- hexagonal AlNb2C [P6_3/mmc, no. 194], fixed Nb2SC cell: DFT (PBEsol) density of states within about 0.2 eV of the Fermi energy 0.326 states/eV per atom
- B2 AlIr, pressurized to 10 GPa: MS2 (remark: doubtful) density of states within about 0.2 eV of the Fermi energy 0.220 states/eV per atom
- trigonal Ag2CdS2 [P-3m1, no. 164]: DFT (PBEsol) (remark: doubtful) density of states within about 0.2 eV of the Fermi energy 0.035 states/eV per atom
- β1-AlCu3, (001) biaxial strain, ε = +2.4%: DFT (r2SCAN) density of states within about 0.2 eV of the Fermi energy 0.254 states/eV per atom, average vF 12.21 10⁵ m/s, isotropically averaged Drude plasma energy 9.267 eV, free-carrier plasma energy in the ab plane 9.310 eV, c-axis unscreened plasma energy 9.181 eV, bulk resistivity × MFP, directional mean 7.147 10⁻¹⁶ Ω m²
- Sc3PbC [Pm-3m]: rev-vdW-DF2 density of states within about 0.2 eV of the Fermi energy 0.515 states/eV per atom
- diamond-cubic Ge [Fd-3m]: DFT (PBE) (remark: doubtful) density of states within about 0.2 eV of the Fermi energy 0.030 states/eV per atom
- Pd: DFT (LDA) density of states within about 0.2 eV of the Fermi energy 2.139 states/eV per atom, average vF 2.978 10⁵ m/s, isotropically averaged Drude plasma energy 7.472 eV, bulk resistivity × MFP, directional mean 4.055 10⁻¹⁶ Ω m²; vs observed: plasma energy = 6.5 eV (crystalline, Drude range up to 0.16 eV, damping 0.16 eV, optical)
- HfC2 [P6/mmm], on the lattice of HfB2: MS2 density of states within about 0.2 eV of the Fermi energy 0.297 states/eV per atom, average vF 8.384 10⁵ m/s
- cubic Rb [Im-3m, no. 229], (001) biaxial strain, ε = -0.8%: DFT (PBEsol) density of states within about 0.2 eV of the Fermi energy 0.891 states/eV per atom, average vF 7.317 10⁵ m/s, isotropically averaged Drude plasma energy 3.788 eV, free-carrier plasma energy in the ab plane 3.790 eV, c-axis unscreened plasma energy 3.783 eV, bulk resistivity × MFP, directional mean 25.04 10⁻¹⁶ Ω m²; vs observed: unstrained Rb (Im-3m): plasma energy = 3.65 eV (from optical plasma edge, core polarisation neglected)
- shandite-type Pb2Ni3Se2 [R-3m, no. 166]: DFT (PBEsol) density of states within about 0.2 eV of the Fermi energy 0.620 states/eV per atom, shear modulus (VRH average) 27.56 GPa, E_Hill 73.24 GPa, stiffness matrix element C11 97.36 GPa, stiffness matrix element C12 57.30 GPa, stiffness matrix element C13 54.18 GPa
- tetragonal VTi2C2N [I4mm, no. 107]: DFT (LDA) density of states within about 0.2 eV of the Fermi energy 0.420 states/eV per atom
- tetragonal ZrTi2C3 [I4/mmm, no. 139], fixed Ti2VC3 cell: LDA (VWN) density of states within about 0.2 eV of the Fermi energy 0.128 states/eV per atom
- CuAl3 [Cmmm]: WC density of states within about 0.2 eV of the Fermi energy 0.346 states/eV per atom, average vF 10.41 10⁵ m/s
- tetragonal MoNbGe4 [P4/mmm, no. 123]: DFT (r2SCAN) density of states within about 0.2 eV of the Fermi energy 0.292 states/eV per atom, isotropically averaged Drude plasma energy 3.591 eV, free-carrier plasma energy in the ab plane 4.148 eV, c-axis unscreened plasma energy 2.071 eV, bulk resistivity × MFP, directional mean 22.35 10⁻¹⁶ Ω m², ρ0λ within the basal plane 17.02 10⁻¹⁶ Ω m²
- Ta3InC [Pm-3m]: rev-vdW-DF2 density of states within about 0.2 eV of the Fermi energy 1.397 states/eV per atom, shear modulus (VRH average) 2.59 GPa, E_Hill 7.72 GPa, stiffness matrix element C11 203.8 GPa, stiffness matrix element C12 202.2 GPa, stiffness matrix element C44 5.42 GPa
- trigonal Zr2HfC3 [P-3m1, no. 164]: DFT (PBEsol) density of states within about 0.2 eV of the Fermi energy 0.147 states/eV per atom, isotropically averaged Drude plasma energy 3.271 eV, free-carrier plasma energy in the ab plane 3.244 eV, c-axis unscreened plasma energy 3.322 eV, bulk resistivity × MFP, directional mean 30.65 10⁻¹⁶ Ω m², ρ0λ within the basal plane 31.19 10⁻¹⁶ Ω m²
- hcp Mg [P6_3/mmc, no. 194]: DFT (PBEsol) density of states within about 0.2 eV of the Fermi energy 0.427 states/eV per atom, shear modulus (VRH average) 20.31 GPa, E_Hill 51.72 GPa, stiffness matrix element C11 65.53 GPa, stiffness matrix element C12 26.45 GPa, stiffness matrix element C13 21.77 GPa; vs observed: shear modulus = 17 GPa (298 K, annealed), Young's modulus = 45 GPa (hexagonal), C11 = 59 GPa (hexagonal, single crystal, 298 K, adiabatic), C12 = 26.2 GPa (hcp, single crystal, 298 K), C13 = 21.44 GPa (hcp, single crystal, 300 K, adiabatic)
- rock-salt ZrN, (001) in-plane biaxial strain of +3.6%, no out-of-plane cell relaxation: DFT (PBEsol) density of states within about 0.2 eV of the Fermi energy 0.348 states/eV per atom, average vF 9.695 10⁵ m/s, isotropically averaged Drude plasma energy 8.419 eV, free-carrier plasma energy in the ab plane 8.290 eV, c-axis unscreened plasma energy 8.673 eV, bulk resistivity × MFP, directional mean 6.975 10⁻¹⁶ Ω m²; vs observed: ZrN (Fm-3m): plasma energy = 7.66 eV (film, 295 K, Drude-Lorentz fit to published optical spectra), plasma energy = 8.07 eV (at room temperature, by spectroscopic ellipsometry, on an epitaxial film), plasma energy = 7.35 eV (film, 295 K, Drude-Lorentz fit to published optical spectra)
- fluorite-type GeO2: DFT (LDA) (remark: doubtful) density of states within about 0.2 eV of the Fermi energy 0.019 states/eV per atom
- alpha-Zr [P63/mmc]: DFT (PBE) density of states within about 0.2 eV of the Fermi energy 1.028 states/eV per atom, average vF 3.258 10⁵ m/s, shear modulus (VRH average) 33.13 GPa, E_Hill 88.92 GPa, stiffness matrix element C11 140.6 GPa, stiffness matrix element C12 67.84 GPa; vs observed: shear modulus = 33.3 GPa (hcp, polycrystal, 298 K, annealed), Young's modulus = 96 GPa (hcp), C11 = 143.4 GPa (hcp, single crystal, 298 K), C12 = 72.8 GPa (hcp, single crystal, 298 K)
- tetragonal CdTi [P4/nmm, no. 129], (001) biaxial strain, ε = +3%: DFT (PBEsol) density of states within about 0.2 eV of the Fermi energy 0.766 states/eV per atom, average vF 3.077 10⁵ m/s, isotropically averaged Drude plasma energy 3.965 eV, free-carrier plasma energy in the ab plane 3.976 eV, c-axis unscreened plasma energy 3.943 eV, bulk resistivity × MFP, directional mean 13.96 10⁻¹⁶ Ω m²
- KTaSe3 [Pm-3m]: LAK density of states within about 0.2 eV of the Fermi energy 0.368 states/eV per atom
- CaAuSb [F-43m]: WC density of states within about 0.2 eV of the Fermi energy 0.085 states/eV per atom
- cubic In2Au [Fm-3m, no. 225], +1% strain along [001], no Poisson relaxation: DFT (PBE) density of states within about 0.2 eV of the Fermi energy 0.352 states/eV per atom, average vF 11.65 10⁵ m/s, E(ε) − E(0) 0.121 meV per atom, longitudinal stress in uniaxial tension (+) or compression (−) 0.729 GPa
- B2 VRu [Pm-3m]: optB88-vdW density of states within about 0.2 eV of the Fermi energy 1.666 states/eV per atom, average vF 2.990 10⁵ m/s
- rhombohedral Y2Ni3S2 [R-3m, no. 166], fixed Ni3In2S2 cell: DFT (PBEsol) density of states within about 0.2 eV of the Fermi energy 0.401 states/eV per atom
- fluorite-type TiH2: DFT (r2SCAN) density of states within about 0.2 eV of the Fermi energy 0.552 states/eV per atom, average vF 1.981 10⁵ m/s, isotropically averaged Drude plasma energy 2.951 eV, bulk resistivity × MFP, directional mean 10.85 10⁻¹⁶ Ω m²
- BaRh2 [Fd-3m], on the lattice of SrRh2: DFT (PBEsol) density of states within about 0.2 eV of the Fermi energy 1.242 states/eV per atom
- cubic Pt2Li [Fd-3m, no. 227]: WC (remark: doubtful) density of states within about 0.2 eV of the Fermi energy 0.387 states/eV per atom
- Zr4CN3 [Pm-3m], on the lattice of Ti4CN3: DFT (PBE) density of states within about 0.2 eV of the Fermi energy 0.234 states/eV per atom
- NbRuRhAl [P4mm]: rSCAN density of states within about 0.2 eV of the Fermi energy 0.612 states/eV per atom, average vF 4.264 10⁵ m/s
- A15 PtV3: LAK density of states within about 0.2 eV of the Fermi energy 1.303 states/eV per atom